DFT results

Task: estimate the vdW-DF result for an isolated sheet of MoSeTe (two layers, parallel, Te over Se) (remark: doubtful).
Answer: electron affinity χ 5.39 eV

In experiments on SrTiO3 (Pm-3m), the volume is 11.91 Å³/atom (diffraction).
Task: estimate the rigid-ion Morse (force field) result for cubic strontium titanium oxide.
Answer: cell volume per atom 12.1 Å³/atom

Q: What does PBE give for BaNi2As2 [C2/m]?
A: The N(E) within ~0.4 eV of E_F is 0.788 states/eV per atom.

Q: What does PET-OMat-S (machine-learned potential) give for ZrNbCN [Pmmm] (3 + 3 superlattice)?
A: The formation energy from the elements is -1.08 eV/atom.

Task: estimate the MACE-MPA-0 (machine-learned potential) result for AlBNP [P3m1, no. 156].
Answer: cell volume per atom 11.7 Å³/atom

Q: What does PET-OMat-S+D3(BJ) (machine-learned potential) give for an isolated sheet of Al2TeSe (two layers, turned 180°, Se over Te)?
A: The interlayer binding energy of the bilayer is 0.185 J/m2.

Task: estimate the PET-OMAD-S+D3(BJ) (machine-learned potential) result for an isolated sheet of MoSSe.
Answer: formation energy from the elements -0.73 eV/atom

Q: What does PBEsol give for NaLiMgGeO4 [Cm, no. 8] (1 + 1 superlattice)?
A: The cell volume per atom is 9.8 Å³/atom.

Task: estimate the LDA result for an isolated sheet of PtSSe (two layers, turned 180°, Se over Pt) (remark: doubtful).
Answer: ionization potential 6.10 eV

Q: What does optB88-vdW give for ZrWSSe3 [P3m1] (4 + 4 superlattice)?
A: The N(E) within ~0.4 eV of E_F is 0.201 states/eV per atom.

Q: What does PBE+D3(BJ) give for an isolated sheet of ZrAsBr (remark: doubtful)?
A: The electron affinity χ is 3.58 eV.

Task: estimate the PBEsol result for Cs2CdPbF6 [R-3m, no. 166] (2 + 2 superlattice).
Answer: cell volume per atom 19.9 Å³/atom

Q: What does PBE+D3 give for sodium germanate [Cmc2_1, no. 36]?
A: The calculated E_gap is 2.90 eV.

Task: estimate the revPBE result for Ca4AsPO [I4mm, no. 107] (1 + 1 superlattice).
Answer: calculated E_gap 1.28 eV

Task: estimate the PET-MAD-S 1.6 (machine-learned potential) result for GeNbCSn [P3m1, no. 156] (remark: doubtful: it relaxed to a cell whose proportions differ from the given one's by over 8%).
Answer: incompressibility 88 GPa

Task: estimate the PBE result for Li2HfTa [Pmm2, no. 25].
Answer: N(E) within ~0.4 eV of E_F 0.658 states/eV per atom

Task: estimate the LDA result for HfTiWMoSi4 [Pm, no. 6] (2 + 2 superlattice).
Answer: N(E) within ~0.4 eV of E_F 0.488 states/eV per atom

Task: estimate the PBE result for a sheet of GeSb2Te4 (two layers, turned 180°, Te over Te) (remark: doubtful).
Answer: electron affinity χ 4.17 eV

Q: What does PW91 give for Fe2CoNiB4 [Pmm2, no. 25] (1 + 1 superlattice) (remark: doubtful: the average over energy may be far from the value at the Fermi level itself, and can even change the other way)?
A: The N(E) within ~0.4 eV of E_F is 0.490 states/eV per atom and the spin polarization near the Fermi level is -8.35 %.

Task: estimate the PBE result for FeNiSeTe [P-6m2, no. 187] (2 + 2 superlattice).
Answer: formation energy from the elements -0.07 eV/atom

Q: What does PBE+D3 give for an isolated sheet of indium monosulfide (two layers, parallel, S over S)?
A: The ionization potential is 6.20 eV.

Task: estimate the r²SCAN result for an isolated sheet of BiSbTe3 (two layers, turned 180°, Te over Te).
Answer: calculated E_gap 0.88 eV

Q: What does PBE give for Hf3Zr3C2N2 [R-3, no. 148] (2 + 2 superlattice)?
A: The N(E) within ~0.4 eV of E_F is 0.580 states/eV per atom.

Task: estimate the MACE-MPA-0 (machine-learned potential) result for Fe4NiPtB6 [Amm2] (1 + 1 superlattice) (remark: doubtful: it relaxed to a cell whose proportions differ from the given one's by over 8%).
Answer: formation energy from the elements -0.21 eV/atom